DFT results

crystal	symmetry	system	experiment	functional	remark	result
Zr4C2O	C2/m, #12	-	-	SevenNet-l3i5 (machine-learned potential)	-	volume 14.5 Å^3/atom
TiWCu	P4/nmm, #129	(1 0 0) facet, 6.3-Å-thick slab	-	EAM (force field)	-	specific surface energy 2.09 J/m^2
ScAuAg	-	(100) film, about 9 Å thick, with Cu for the outermost Ag	-	HISS+SOC	-	mean density of states in a window of roughly ±0.2 eV centred on EF 0.358 states/eV per atom
germanium disulfide (GeS2)	Fdd2, #43	-	a = 11.66, b = 22.34, c = 6.86 Å (diffraction, on the paper's own axes), density 2.94 g/cm³ (orthorhombic, single crystal)	HSE	-	a 10.95 Å; b 22.79 Å; lattice parameter c 8.323 Å; density ρ 2.624 g/cm³; mean nearest-neighbour (NN) spacing 2.224 Å; shortest nearest-neighbor distance 2.222 Å
Sr3Al2MoO9	P-3m1, #164	-	-	HSE	-	calculated widest gap in the density of states around EF 2.634 eV; calculated energy gap between occupied and unoccupied states 2.634 eV
Y2InGaAl4	P4/mmm, #123	-	-	HSE	-	calculated band gap 0.00 eV
Ni8Zr5Ti3	I4/mmm	-	-	r²SCAN	doubtful: the cells may be in different spin or electronic states, so their differences needn't come from the stated change	mean density of states in a window of roughly ±0.4 eV centred on EF 1.062 states/eV per atom; NiTi–NiZr mixing energy (I4/mmm endmembers as reference) 24.52 meV per atom
CaMgP2Se6	R3, #146	freestanding sheet, N = 4 layers	-	r²SCAN+D3(BJ)	-	cleaving energy 0.28 J/m^2
RuPtNi2Al4	P4/mmm, #123	Cu atom occupying a Pt lattice site, on 1 of 4 sublattice sites	-	r²SCAN	-	substitution energy 1.75 eV
Cu3Au-type Pt3In	-	Pb atom occupying an In lattice site, doped with 25% lead	-	r²SCAN	-	mean density of states in a window of roughly ±0.4 eV centred on EF 0.602 states/eV per atom
AuCuAl	Ama2, #40	neutral Cu vacancy defect, supercell size: 36 atoms	-	r²SCAN	-	average outward displacement of the defect's nearest neighbors -0.036 Å; max. displacement of host atoms 0.123 Å
InAlBP3	P3m1, #156	(11-20) facet, 3.7-Å-thick slab	-	GGA-PBEsol	-	specific surface energy 0.42 J/m^2
In4GaAs5	I-4m2, #119	neutral As vacancy defect (site 1 of 3), 30-site supercell, all Δμ = 0 relative to the elemental phases	-	r²SCAN	-	energy of formation 2.98 eV
Cs3H2F	I4/mmm, #139	(1 0 0) facet, 10.8-Å-thick slab	-	HLE17	-	E_vac − E_CBM 1.13 eV
V6RhPt	Pm-3	Fe substituting for Rh, 1 in 4	-	DFT-LDA	-	mean density of states in a window of roughly ±0.4 eV centred on EF 1.110 states/eV per atom
CdZn2STe2	Imm2, #44	(1 0 0) facet, 12.6-Å-thick slab	-	r²SCAN	-	E_vac − E_CBM 3.72 eV